Compound & Symmetry & Method & Result & expt. \\
\hline
NaI & No. 225 & r2SCAN+D3 & unit-cell edge length a 6.390 Å & a = 6.462 Å (NaCl structure) \\
villiaumite (NaF) & - & r2SCAN+rVV10 & unit-cell edge length a 4.571 Å & a = 4.634 Å (villiaumite, rock salt, 298 K, X-ray diffraction) \\
Heusler Pd$_{2}$HfIn & - & MS2 & unit-cell edge length a 6.503 Å & a = 6.53 Å (polycrystal, powder XRD) \\
monoclinic MgWO$_{4}$ & - & PBE & unit-cell edge length a 4.737 Å; length of lattice vector b 5.757 Å; c-axis length 4.974 Å; beta 90.66 degrees & a = 4.689, b = 5.675, c = 4.928 Å (wolframite, powder x-ray diffraction, on the paper's own axes) \\
PtSe2 & P-3m1 & vdW-DF-cx & unit-cell edge length a 3.772 Å; c-axis length 4.870 Å & a = 3.724, c = 5.062 Å (trigonal, C6) \\
NaInTe$_{2}$ & No. 140 & PBEsol & unit-cell edge length a 8.217 Å; c-axis length 7.129 Å & a = 8.33 Å \\
FePS$_{3}$ & No. 12 & rVV10 & unit-cell edge length a 6.037 Å; length of lattice vector b 10.161 Å; c-axis length 6.688 Å; beta 106.71 degrees & a = 5.94, b = 10.26 Å (on the paper's own axes) \\
hexagonal InGaO$_{3}$ & - & r2SCAN+D4 & unit-cell edge length a 3.313 Å; c-axis length 12.014 Å & a = 3.31, c = 12.039 Å (diffraction) \\
alpha-Fe & - & MS2 & unit-cell edge length a 2.789 Å & a = 2.86 Å (bcc, 298 K) \\
CeNi2Al3 & P6/mmm & HSE06+D3 & unit-cell edge length a 5.253 Å; c-axis length 3.956 Å & a = 5.28, c = 4.04 Å (CaCu5 type superstructure) \\
DyCuGe & P63mc & revTPSS & unit-cell edge length a 4.212 Å; c-axis length 7.088 Å & a = 4.231, c = 7.179 Å (polycrystal, 300 K, powder XRD) \\
vacancy-ordered double perovskite Rb$_{2}$SnBr$_{6}$ & - & PBEsol & unit-cell edge length a 10.641 Å & a = 10.64 Å \\
Cu2ZnSiS4 & Pmn21 & HSEsol & unit-cell edge length a 7.280 Å; length of lattice vector b 6.392 Å; c-axis length 6.087 Å & a = 7.437, b = 6.4, c = 6.139 Å (296 K, diffraction, on the paper's own axes) \\
tetragonal spinel ZnMn$_{2}$O$_{4}$ & - & HSE06 & unit-cell edge length a 5.701 Å; c-axis length 9.312 Å & a = 8.092 Å (tetragonally distorted spinel, 298 K, face-centred pseudo-cubic cell) \\
inverse spinel CoGa$_{2}$O$_{4}$ & No. 74 & vdW-DF2 & unit-cell edge length a 5.963 Å; length of lattice vector b 6.114 Å; c-axis length 8.628 Å & - \\
NiSO4·H2O & C2/c & PBE & unit-cell edge length a 6.771 Å; length of lattice vector b 7.833 Å; c-axis length 7.508 Å; beta 116.20 degrees & a = 6.829, b = 7.605, c = 7.463 Å (monoclinic kieserite type (alpha), single crystal, 293 K, C2/c setting, single-crystal XRD, on the paper's own axes) \\
rock-salt YSb & - & PBE & unit-cell edge length a 6.205 Å & a = 6.165 Å (NaCl type) \\
CsYHgSe$_{3}$ & No. 63 & B3LYP & unit-cell edge length a 4.371 Å; length of lattice vector b 16.638 Å; c-axis length 11.340 Å & a = 4.223, b = 15.839, c = 10.997 Å (153 K, diffraction, on the paper's own axes) \\
PrPt & No. 62 & PBE0 & unit-cell edge length a 7.355 Å; length of lattice vector b 4.691 Å; c-axis length 5.722 Å & - \\
YCrO4 & I41/amd & SCAN & unit-cell edge length a 7.106 Å; c-axis length 6.228 Å & a = 7.089, c = 6.281 Å (zircon, 300 K, powder XRD) \\
ZnSe & - & optB88-vdW & unit-cell edge length a 5.724 Å & a = 5.669 Å (cubic) \\
CuSO$_{4}$ & No. 62 & optB86b-vdW & unit-cell edge length a 8.438 Å; length of lattice vector b 6.663 Å; c-axis length 4.889 Å & a = 8.39, b = 6.69, c = 4.83 Å (diffraction, on the paper's own axes) \\
LuAu$_{2}$ & No. 139 & r2SCAN+D3 & unit-cell edge length a 3.626 Å; c-axis length 8.870 Å & a = 3.623, c = 8.875 Å (MoSi2 type) \\
forsterite (Mg2SiO4) & Pnma & PBE0 & unit-cell edge length a 10.201 Å; length of lattice vector b 5.977 Å; c-axis length 4.750 Å & a = 10.18, b = 5.976, c = 4.746 Å (77 K, diffraction, on the paper's own axes) \\